crystal  space group  system  theory  remark  result  observed
Cd3Zn2S3Te2  I-4m2  -  PBEsol+D3  -  atomic volume 26 A^3/atom  -
Pt6GaGe  I-42m  biaxially strained by -1.6% in the (001) plane  PET-OMat-S (machine-learned potential)  -  atomic volume 15 A^3/atom  -
Ga4TeSe2S  P3m1  -  rev-vdW-DF2  -  atomic volume 26 A^3/atom  -
C4N5S3  P-1  -  r2SCAN+D4  -  atomic volume 14 A^3/atom  volume 13.91 Å³/atom (293 K, diffraction)
TlCdSbBr6  P312  -  DD-r2SCANH  -  calculated E_g^dir 4.014 eV  -
ordered In0.875Al0.125Sb  Pmm2  -  vdW-DF-cx  doubtful  density of states within about 0.4 eV of the Fermi energy 0.442 states/eV per atom  -
triple perovskite Ba3CoNb2O9  -  +4.5% [0001]/[11-20] shear strain  GGA-PBEsol  -  density of states within about 0.4 eV of the Fermi energy 0.228 states/eV per atom; spin polarization ratio near the Fermi energy -92.66 %; largest local spin magnetic moment μ_spin 2.577 Bohr magnetons; E_strain 5.178 meV/atom; shear stress σ_s 2.900 GPa  unstrained Ba3CoNb2O9 (P-3m1): ordered moment 0.97 μB (for Co, 0.24 K, neutron powder diffraction)
C8H4N2Se2  P21/c  on the lattice of C8H4N2S2  rVV10  -  hole effective mass m_h* harmonically averaged over directions 2.264 m_0  -
C4H8N10O8  P-1  P = 3 GPa  r2SCAN+D4  -  atomic volume 8 A^3/atom  C4H8N10O8 (P-1) at ambient pressure: volume 9.79 Å³/atom (296 K, diffraction)
NiPdTi2  Pm  -  PBEsol+SOC  -  calculated VBM–CBM gap 0.0 eV  -
SmSc2O4Cl  P4/mmm  -  r2SCAN meta-GGA  -  magnetization M 0.6 μ_B/atom  -
HgBeP  P63/mmc  -  revTPSS  -  ΔE_f 0.1 eV atom⁻¹  -